Simulation summary

TaPd9Ga2 (P4/mmm) by r²SCAN → V/N 14.9 A^3/atom
Rh2Al3 (P-3m1) by PET-OMat-S (machine-learned potential) → V/N 15.6 A^3/atom
Pb2CdBr6 (P-31m) by r²SCAN+rVV10 → V/N 33.4 A^3/atom
C6N6O3 (P21/c) by HSE06+D3(BJ) → V/N 13.6 A^3/atom; vs lab value: volume = 13.90 Å³/atom (293 K, diffraction)
zincblende MoN by r²SCAN → V/N 12.4 A^3/atom; vs lab value: MoN (P63mc): volume = 10.01 Å³/atom (diffraction)
ZnTl3AsSe4 (P1), -0.5% biaxial strain parallel to (001) by r²SCAN → V/N 29.0 A^3/atom
Cu2ZnGeS4 (Ama2) by PET-OMat-S (machine-learned potential) → V/N 19.1 A^3/atom
WPtSe4 (C2/m) by r²SCAN+rVV10 → V/N 21.8 A^3/atom
C10H14MgN4O8 (P-1), -1.5% biaxial strain parallel to (001) by rVV10 → V/N 9.1 A^3/atom; vs lab value: unstrained C10H14MgN4O8 (P-1): volume = 9.69 Å³/atom (293 K, diffraction)
B4BiAsSb2 (Amm2), +1.6% biaxial strain in the (001) plane by GGA-PBEsol → V/N 17.6 A^3/atom
Y2Pt5Si2 (P4/mmm) by PET-OMat-S (machine-learned potential) → V/N 17.4 A^3/atom
Ta2Se5 (Cmmm) by SevenNet-l3i5 (machine-learned potential) → V/N 28.8 A^3/atom